According to PW91, the fcc Fe (001) surface (space group Fm3̄m) (t_film = 3.5 Å) (remark: not the ground state) has a density of states within about 0.2 eV of the Fermi level of 0.944 states/eV per atom, a spin polarisation near the Fermi level of -54.67 % and a largest spin moment on one atom of 2.754 μB.
According to DFT-PBEsol, Mg3ZnO4 (space group C2/m) has a lattice constant a of 9.904 Å, a lattice constant b of 2.991 Å, a lattice constant c of 5.174 Å, a density of 4.451 g/cm³, a mean distance to the nearest neighbour of 2.104 Å and a β of the conventional cell of 100.1 °.
At the HSE06@PBE level, CdGeP₂ chalcopyrite shows a calculated smallest direct gap of 1.608 eV. Experimentally, it has a band gap of 1.8 eV (0 K).
At the optB88-vdW level, the zincblende InBi (110) surface (t_film = 7.1 Å) (remark: doubtful: it includes the strain energy of another functional's geometry) shows a surface energy of 0.36 J/m².
At the SevenNet-0 (machine-learned potential) level, orthorhombic Pt₂Pd₂Al₃Zn (space group Fmm2) (remark: doubtful) shows a transverse speed of sound in a polycrystal of 1.242 km/s and an elastic Debye temperature of 171.7 K.
At the AM05 level, CdSiO3 (space group R32) shows a volume of 10.3 Å³ per atom. As measured, CdSiO3 (P21/c) has a volume of 12.62 Å³/atom (293 K, diffraction).
According to PET-OMat-S (machine-learned potential), a neutral Te vacancy (site 1 of 3) in WMoSTe3 (space group P3m1) (24-atom cell, from the pure elements) (remark: doubtful: it includes the strain energy of another functional's geometry) has a formation energy of 2.36 eV.
At the DFT-r2SCAN level, the (0001) surface of hcp Gd (space group P63/mmc) (8.7 Å film) shows a work function of 3.67 eV. Experiment gives it a work function of 3.3 eV ((0001) face).
According to r2SCAN+D3(BJ), molybdenum-site indium (next to 6 Se) in trigonal WMoSe₃Te (space group P3m1) (dopant: In, 25%) has a lattice constant a of 3.393 Å, a lattice constant c of 26.75 Å, a mean distance from the doped site to its 6 nearest neighbours of 2.701 Å and a change in volume per atom of 2.561 %.
According to DFT-PBEsol, the (11-20) surface of wurtzite ZnS (space group P63mc) (7.6 Å film) has an electron affinity of 3.49 eV. Experiment gives ZnS (zincblende, F-43m) an electron affinity of 3.9 eV.
According to revPBE+D3(BJ), the scrutinyite-type SnO₂ (010) surface (t_film = 5.8 Å) (remark: doubtful: it includes the strain energy of another functional's geometry) has a surface energy of 1.66 J/m².
At the r2SCAN+rVV10 level, the (010) surface of Sc2S3 (space group C2/m) (21.9 Å film) shows an ionization potential of 5.68 eV.